First-principles data

(001)-oriented monoclinic P5 Sb1 surface (P2_1/m, No. 11), thickness t = 5.4 Å by HSE (remark: doubtful: it includes the strain energy of another functional's geometry) → surface energy per unit area 0.27 J m-2
monoclinic Ga1 Ni4 Sc4 Si3 (P2/m, No. 10) by GGA-PBEsol → longitudinal sound velocity v_l (polycrystalline) 6.723 km/s, aggregate shear-wave velocity V_S 3.812 km/s, θ_D from the mean sound velocity 523.4 K
tetragonal silver metaborate (AgBO2) (I-42d, No. 122) by DSH → theoretical largest gap near E_F 4.099 eV, theoretical HOMO-LUMO gap 4.099 eV
orthorhombic iron dinitride (FeN2) (Pnnm, No. 58) by LDA (remark: doubtful: it includes the strain energy of another functional's geometry) → formation enthalpy -0.37 eV/atom
triclinic Al1 As3 Ga4 P2 (P1, No. 1), neutral V(Ga) (site 3 of 4), calculated in a cell of 30 atoms by r²SCAN → average outward breathing displacement of the defect's nearest neighbours -0.122 Å, maximum host-atom displacement Δr_max 0.205 Å
tetragonal Al4 As1 Sb3 (I-42m, No. 121) by OFR2 → formation enthalpy -0.28 eV/atom
V2CrCo (P4/mmm), (110) surface, 4.1 Å film by PBEsol+SOC → density of states within about 0.2 eV of the Fermi energy 1.349 states/eV per atom, maximum spin magnetic moment on a single atom 1.009 Bohr magnetons, maximum magnitude of the site-projected orbital moment 0.032 Bohr magnetons
Nb3Au (Pm-3n), neutral Nb vacancy, 32-atom cell by GGA-PBEsol (remark: doubtful: the average over energy may be far from the value at the Fermi level itself, and can even change the other way) → density of states within about 0.4 eV of the Fermi energy 1.066 states/eV per atom
SrCaTe4 (P4/nbm), (100) surface, 6.8 Å film by sX-LDA → theoretical minimum vertical band gap 1.651 eV
orthorhombic Cs3 O4 Re1 (Imm2, No. 44), Cr(Re), 1 of 4 replaced by GGA-PBEsol → net μ_spin per cell 1 Bohr magnetons, maximum spin magnetic moment on a single atom 0.736 Bohr magnetons
Ca3ZnAl3Sn2 (P-62m), (10-10) surface, 12.6 Å film by r²SCAN → surface energy per unit area 0.80 J m-2
tetragonal Ni4 P2 Zr1 (P4_2/mnm, No. 136) by r2SCAN+rVV10 (remark: doubtful: it includes the strain energy of another functional's geometry) → formation enthalpy -0.86 eV/atom
Au3Ag4 (C2/m), (100) surface, 12.3 Å film by GGA-PBEsol → surface energy per unit area 1.17 J m-2
monoclinic S4 Sn1 Te1 (P2/m, No. 10) by rVV10 → average volume per atom 24.4 Å³/atom
orthorhombic Ir2 Si1 (Pnma, No. 62), Li(Si), 1 of 8 replaced by r2SCAN+SOC → density of states within about 0.4 eV of the Fermi energy 0.462 states/eV per atom
Pt8 Ti1, thin (100)-oriented layer, roughly 8 Å in thickness, outermost Pt sites occupied by Ni by HSE → density of states within about 0.2 eV of the Fermi energy 0.418 states/eV per atom, degree of spin polarisation around E_F -9.13 %, maximum spin magnetic moment on a single atom 1.293 Bohr magnetons
L21 FeCo2Ge, Mo(Fe), 1 of 8 replaced by r²SCAN → lattice parameter a 5.727 Å, average bond length at the dopant site (8 nearest neighbors) 2.535 Å, ΔV_atom/V_atom 1.291 %
tetragonal uranium diarsenide (UAs2) (P4/nmm, No. 129), (100)-oriented surface, thickness t = 7.8 Å by LDA → density of states within about 0.2 eV of the Fermi energy 1.998 states/eV per atom, degree of spin polarisation around E_F 81.80 %, maximum spin magnetic moment on a single atom 1.310 Bohr magnetons
orthorhombic Ba1 In4 Ir1 (Pmma, No. 51) by r²SCAN → average volume per atom 25.6 Å³/atom; vs lab value: volume = 25.03 Å³/atom (273 K, diffraction)
(101)-oriented tetragonal Ga1 Sb2 Ti5 surface (I4/mcm, No. 140), thickness t = 9.2 Å by HSE (remark: doubtful: it includes the strain energy of another functional's geometry) → surface energy per unit area 1.67 J m-2
(111)-oriented vacancy-ordered double perovskite potassium hexachlorotitanate surface, thickness t = 22.5 Å by HSE → mean distance to the closest neighbouring atom 2.580 Å, separation of the film's two opposite outermost atomic planes 19.93 Å, min. internuclear distance 2.314 Å
rhombohedral Ga1 O8 Pt3 (R-3m, No. 166), neutral Ga(Pt), calculated in a cell of 24 atoms by r2SCAN+rVV10+SOC → density of states within about 0.4 eV of the Fermi energy 0.567 states/eV per atom
TiNb5Mo6 (Immm) by GGA-PBEsol → compression modulus 224 GPa
hexagonal Ta1 Ti2 (P6/mmm, No. 191) by EAM (force field) (remark: without LO-TO splitting) → highest phonon wavenumber at q = 0 (without LO–TO splitting) 282 cm-1
(100)-oriented orthorhombic In1 Ni2 Sn2 surface (Pmmn, No. 59), thickness t = 8.8 Å by r²SCAN → density of states within about 0.2 eV of the Fermi energy 0.433 states/eV per atom
LaRhP (I41md), Sb substituting for P, 1 in 10 by r2SCAN+SOC (remark: doubtful: it includes the strain energy of another functional's geometry) → substitution energy 1.09 eV
tetragonal rubidium copper trichloride (RbCuCl3) (I4/mmm, No. 139), (100)-oriented surface, thickness t = 10.2 Å by r²SCAN → mean distance to the closest neighbouring atom 2.447 Å, separation of the film's two opposite outermost atomic planes 9.955 Å, min. internuclear distance 2.165 Å
CuInSi2O6 (R3) by r2SCANh → theoretical HOMO-LUMO gap 1.601 eV
(001)-oriented monoclinic Bi1 Ga1 O3 surface (P2_1/c, No. 14), thickness t = 7.5 Å by HISS+SOC → theoretical E_g 4.53 eV
orthorhombic Br2 Cl2 Cs2 I2 Sn1 (Fmmm, No. 69) by GGA-PBEsol (remark: doubtful) → average electronic part of the relative permittivity 3.843, directionally averaged long-wavelength refractive index 1.960
SrTiPd6 (P4/mmm), neutral Sr vacancy, 32-atom cell by TM → density of states within about 0.4 eV of the Fermi energy 0.737 states/eV per atom
D019 Ti3Sn, Ge(Sn), 1 of 6 replaced by rVV10 → density of states within about 0.4 eV of the Fermi energy 1.218 states/eV per atom